Calculated properties

## BiSbSe2Te (R3m), two-dimensional crystal, 2 layers
HSE06 results
computed direct band gap: 0.958 eV
experiment: bulk BiSbSe2Te (tetradymite solid solution, R-3m): band gap 0.3 eV (77 K, scanning tunneling spectroscopy)

## H2MnO2 (C2/m), neutral H interstitial, 30-atom cell, from the pure elements
rSCAN results
remark: doubtful: it includes the strain energy of another functional's geometry
formation energy: 2.80 eV

## GaTeCl (Pnnm)
r2SCAN+D3(BJ) results
average volume per atom: 28.9 Å³/atom
experiment: volume 28.80 Å³/atom (diffraction)

## MnCoF4 (Cmm2), S substituting for F (next to 2 Co and 1 Mn), 1 in 16
PBE results
total magnetic moment per cell: 1.01 Bohr magnetons
largest local spin magnetic moment μ_spin: 4.553 Bohr magnetons

## spinel CdGa2O4 (Fd-3m)
mBJ results
computed largest spacing between adjacent energy levels near the Fermi level: 3.785 eV
computed HOMO-LUMO energy gap ΔE_HL: 3.785 eV
experiment: band gap 3.5 eV (powder, diffuse reflectance)

## PtNi3Al4 (Cmmm)
MACE-MPA-0 (machine-learned potential) results
E_f: -0.72 eV atom⁻¹

## MgCdSe2 (R3m), neutral Cd-on-Mg antisite, 28-atom cell
LDA results
computed largest spacing between adjacent energy levels near the Fermi level: 0.957 eV
computed HOMO-LUMO energy gap ΔE_HL: 0.957 eV

## NaI (Fm-3m), (110) surface, 11.3 Å film
HSEsol results
valence band maximum below the vacuum level: 6.29 eV
experiment: NaI (Fm-3m): ionisation energy 7.26 eV (photoelectric threshold)

## Hf4N3 (I4/mmm), neutral N vacancy (site 2 of 2), 35-atom cell, Hf-rich
r2SCAN results
formation energy: 0.09 eV

## HfSn3Se8 (P-3m1)
PBE+D3(BJ) results
average volume per atom: 25.4 Å³/atom

## InGa4As5 (R3m)
PBE results
min. optical phonon freq. at Γ (imag. as negative): 35.78 cm-1

## Sb4Se3Te3, Bi substituting for Te (site 2 of 3) in a sheet, 8.33% Bi
HSE06 results
remark: doubtful
total magnetic moment per cell: 1 Bohr magnetons

## BN (Fm-3m)
GFN1-xTB (tight binding) results
average volume per atom: 5.5 Å³/atom
experiment: BN (F-43m): volume 5.91 Å³/atom (diffraction)

## Pt2Se3Te, neutral antisite Te on the Pt sublattice (next to 3 Se and 3 Te) in a sheet, 24-atom cell, from the pure elements
PET-OMAD-S (machine-learned potential) results
formation energy: 1.40 eV

## orthorhombic PtSi (Pnma), Co substituting for Pt, 1 in 16
SCAN results
remark: doubtful: it includes the strain energy of another functional's geometry
substitutional energy: 0.45 eV

## tin(IV) oxide (SnO2) (P6_422)
r2SCAN results
remark: doubtful
orientationally averaged effective hole mass (harmonic average): 6.444 m0

## ScAlO3 (R3c), (11-20) surface, 10.1 Å film
PBEsol results
surface energy: 1.65 J/m^2

## IrCoGeSi (P21), (100) surface, 13.8 Å film
PBEsol results
work function: 4.65 eV

## corundum-type diindium trioxide (R-3c), (0001) surface, 7.3 Å film
PBEsol results
computed bandgap energy: 1.63 eV
experiment: bulk In2O3 (corundum (α), R-3c): optical gap 3.7 eV

## Cd2HgS2Se (Cm), neutral Hg interstitial, 36-atom cell
LDA results
maximum displacement of a host atom from its unrelaxed position: 0.790 Å

## Al2SeS, As substituting for Se in a sheet, 1 in 9
LDA results
largest local spin magnetic moment μ_spin: 0.183 Bohr magnetons

## LiPdAgIn (F-43m), (110) surface, 4.5 Å film
PBEsol results
DOS near E_F (about ±0.2 eV): 0.311 states/eV per atom

## Y2ScInN4 (R3m), (11-20) surface, 6.7 Å film
PBEsol results
computed bandgap energy: 1.12 eV

## Zn4S3Se (P3m1), neutral S vacancy (site 1 of 3), 32-atom cell
HSE06@PBE results
computed largest spacing between adjacent energy levels near the Fermi level: 1.825 eV
computed HOMO-LUMO energy gap ΔE_HL: 1.825 eV

## W4S5Se3 (Cm), sheet, 1 layer
PBE+D3(BJ) results
cleavage energy E_cl: 0.57 J/m^2

## germanium(IV) selenide (GeSe2) (P-3m1)
optB88-vdW results
DOS near E_F (about ±0.2 eV): 0.321 states/eV per atom
Fermi velocity averaged over the Fermi surface: 3.027 10⁵ m/s

## PtCdPb, (110) film, about 9 Å thick
LDA results
computed bandgap energy: 0.00 eV

## ZrGeSi2N4O2 (P1)
SCAN results
remark: doubtful: it includes the strain energy of another functional's geometry
alloy formation enthalpy from the Cm parent compounds GeSiN2O and ZrSiN2O: 23.24 meV atom⁻¹

## Mg3ZnSn2Si2N8 (C2)
PBE results
conduction-band effective mass: 0.23 m0

## epsilon-titanium(II) hydride
PBEsol results
DOS near E_F (about ±0.2 eV): 0.381 states/eV per atom

## MnIrB4 (Pmm2), (1 1 0) surface, 9.7 Å film
PBEsol results
remark: doubtful
computed bandgap energy: 0.00 eV

## Ca3NP (Pnma)
PBEsol results
E_f: -1.14 eV atom⁻¹